Computed values

Crystal & Symmetry & Case & Functional & Atomic volume [Å^3/atom] & measured \\
\hline
BaCaTi2O6 & P4/mmm, #123 & uniaxial strain ε = +1% along [001] & rigid-ion Morse (force field) & 12.2 & - \\
LuBa2Cu3O6 & P4/mmm, #123 & under biaxial strain of -2.4% in the (001) plane & r²SCAN & 14.1 & unstrained LuBa2Cu3O6 (P4/mmm): volume = 14.55 Å³/atom (diffraction) \\